When the (100) facet of monoclinic Re2Ni4GaAl in C2/m (7.1 Å thick layer) is calculated with PBEsol, the work function is 4.79 eV.

When a neutral Ta-on-Si antisite (site 1 of 3) in TaSi3C4 in P3m1 (32-atom cell, from the pure elements) is calculated with AM05 (remark: doubtful: it includes the strain energy of another functional's geometry), the formation energy is 1.97 eV.

We ran PW91 on the (110) facet of tetragonal Pb5SSe4 in I4/mmm (12.1 Å thick layer) and found that its electron affinity is 3.39 eV.

When the (100) surface of TaNbN in P4/nmm (7.9 Å film) is calculated with PBE, the work function is 3.63 eV.

We ran LDA on Bi_{In}[0] in trigonal InGa2SbBi2 in P3m1 (24-atom simulation cell) and found that its density of states within about 0.4 eV of the Fermi level is 0.172 states/eV per atom.

When tetragonal Cd2TeSe in P-4m2 is calculated with bond-order (force field), the elastic Debye temperature is 190.8 K.

We ran PBE on Nb_{Mo}[0] in hexagonal NbMoN2 in P63/mmc (32-atom cell, chemical potentials of the pure elements) and found that its formation energy is -1.33 eV.

We ran PW91 on the (010) surface of W3Ge2Si4 in C2/m (6.9 Å film) and found that its work function is 4.27 eV.

We ran PBEsol on the (001) facet of monoclinic ZrNb in P21/m (17.0 Å thick layer) and found that its mean distance to the nearest neighbour is 2.793 Å, its distance between the film's outermost nuclei is 15.15 Å and its shortest distance between two atoms is 2.726 Å.

When a sheet of HfSSe in P3m1 (1 layer) is calculated with rVV10, the ionization energy is 5.82 eV.

We ran PBE on the (010) facet of cubic palladium diselenide in Pa-3 (6.3 Å thick layer) and found that its mean distance to the nearest neighbour is 2.489 Å, its distance between the film's outermost nuclei is 4.838 Å and its shortest distance between two atoms is 2.458 Å.

We ran RPBE on Se_{As} (site 3 of 3) in trigonal Ga2AsSb in P3m1 (1 of 9 replaced) (remark: doubtful: it includes the strain energy of another functional's geometry) and found that its substitution energy is -0.05 eV.

When rhombohedral In2Ga2AlP5 in R3m is calculated with LDA, the mean electron effective mass is 0.10 m_e.

We ran LDA on rhombohedral In2AsSb in R-3m and found that its computed band gap is 0.00 eV. Experiment gives InAs0.50Sb0.50 (alloy, zinc blende, F-43m) a band gap of 0.11 eV (film, 5 K, magneto-infrared transmission).

When V_{O}[0] (site 3 of 6) in monoclinic SiCO4 in P2 (36-atom cell, chemical potentials of the pure elements) is calculated with PBE (remark: doubtful: it includes the strain energy of another functional's geometry), the formation energy is 4.55 eV.

When the (100) surface of YSc4N5 in C2/m (9.4 Å film) is calculated with PBE, the computed band gap is 0.65 eV.

We ran r2SCAN on Z-phase NbCrN and found that its computed band gap is 0.00 eV.

We ran PET-MAD-S 1.6 (machine-learned potential) on hexagonal ZrNbN2 in P-6m2 and found that its volume is 11.3 Å³/atom.

We ran optB88-vdW on hexagonal Ta2NbN3 in P-6 (remark: doubtful) and found that its density of states within about 0.4 eV of the Fermi level is 0.153 states/eV per atom.

We ran LAK on monoclinic Si2COS in Cc (remark: doubtful: it includes the strain energy of another functional's geometry) and found that its formation energy is -0.96 eV/atom.

We ran revPBE on the (100) surface of V2Al5 in P4/mbm (9.0 Å film) and found that its work function is 3.79 eV.

When Te_{Cl} in monoclinic KO3Cl (1 of 8 replaced) is calculated with LDA (remark: doubtful: it includes the strain energy of another functional's geometry), the substitution energy is -0.66 eV.

When trigonal In3P2As in P-3m1 is calculated with PBEsol, the formation energy is -0.05 eV/atom.

When the (100) facet of orthorhombic Si2CN4 in Aea2 (5.5 Å thick layer) is calculated with PBE, the surface energy is 1.23 J/m2.

We ran PBE+D3(BJ) on V_{S}[0] in trigonal SnPtSSe3 in P3m1 (24-atom cell, chemical potentials of the pure elements) and found that its formation energy is 1.73 eV.

When the (11-20) surface of BeGeAs2 in R3m (3.8 Å film) is calculated with PBEsol, the mean distance to the nearest neighbour is 2.252 Å, the distance between the film's outermost nuclei is 2.425 Å and the shortest distance between two atoms is 2.191 Å.

When an ultrathin sheet of monoclinic BiInSe3 in P21/m (1 layer thick) is calculated with PBEsol+D3, the ionization energy is 5.72 eV.

When Cu6SbAsSe8 in Amm2 is calculated with PBE, the density of states within about 0.4 eV of the Fermi level is 0.502 states/eV per atom and the energy of mixing from Cu3SbSe4 and Cu3AsSe4 in the I-42m structure is 1.583 meV/atom.

We ran PBEsol on monoclinic Ag2Au in C2/c and found that its volume is 16.7 Å³/atom.

When Si_{Sn}[0] in trigonal GeSi2C2Sn in P3m1 (24-atom simulation cell) is calculated with MS2, the density of states within about 0.4 eV of the Fermi level is 0.101 states/eV per atom.

When the (11-20) facet of trigonal lanthanum yttrium oxide in P3m1 (7.6 Å thick layer) is calculated with CHGNet 0.3.0 (machine-learned potential), the surface energy is 0.80 J/m2.

We ran PBEsol on tetragonal HfZrTiN3 in I4mm and found that its density of states within about 0.4 eV of the Fermi level is 0.361 states/eV per atom.